Task: estimate the PBE result for orthorhombic Al4PAs2Sb [Amm2].
Answer: hole mass (harmonic mean over directions) 0.230 m_e

Task: estimate the r2SCAN result for tetragonal PbTl4Te3 [I4/mcm].
Answer: volume 33.4 Å³ per atom
When it is measured, the volume is 31.96 Å³/atom (diffraction).

Q: What does PBE+D3(BJ) give for W3MoSe8 [P-6m2] (-1% biaxial strain in the (0001) plane)?
A: The volume is 19.5 Å³ per atom.

Q: What does revTPSS give for orthorhombic Pb2CGe [Pmn21]?
A: The energy of formation is 0.96 eV per atom.

Q: What does r2SCAN give for monoclinic Al3InSe6 [Cm]?
A: The energy of formation is -0.86 eV per atom.

Task: estimate the PBE result for M-yttrium tantalate [C2/c].
Answer: energy relative to the P-4m2 structure -230.3 meV/atom

Q: What does PET-OMat-S (machine-learned potential) give for trigonal TaV [P-3m1]?
A: The energy of formation is 0.32 eV per atom.

Q: What does PBE+U give for KNi2O3 [C2/m]?
A: The calculated gap between filled and empty bands at the mesh's k-points, which can be wider than the band gap (0 if under 0.1 eV) is 0.22 eV.

Q: What does MACE-MPA-0 (machine-learned potential) give for orthorhombic zirconium germanate (ZrGeO4) [Pmc21]?
A: The volume is 12.1 Å³ per atom.
In the lab, ZrGeO4 (I41/a) shows a volume of 10.41 Å³/atom (diffraction).

Q: What does revTPSS give for orthorhombic ZnSnCdO3 [Pmm2]?
A: The volume is 17.2 Å³ per atom.

Task: estimate the HSEsol result for zinc-blende gallium arsenide [F-43m].
Answer: calculated smallest direct gap 1.324 eV
In the lab, it shows a band gap of 1.42 eV (300 K).

Task: estimate the SevenNet-0 (machine-learned potential) result for trigonal Hg2SeTe [P3m1].
Answer: volume 34.0 Å³ per atom

Task: estimate the PET-OMat-S (machine-learned potential) result for orthorhombic SnSiO4 [Pmn21] (+0.5% (001) biaxial strain).
Answer: volume 10.3 Å³ per atom

Q: What does PBEsol give for orthorhombic IrTiO4 [Cmmm]?
A: The elastic Debye temperature is 538.4 K.

Task: estimate the PBEsol result for ScTaNb2Mn2 [Imm2] (-3% biaxial strain in the (001) plane).
Answer: lattice constant a 4.942 Å, lattice constant b 5.222 Å, lattice constant c 7.222 Å, density 9.294 g/cm³, mean distance to the nearest neighbour 2.647 Å and shortest distance from Nb to its first shell of neighbours 2.546 Å

Q: What does PBEsol give for monoclinic V4Pb3Ba3S16 [C2/m]?
A: The energy of formation is -0.99 eV per atom.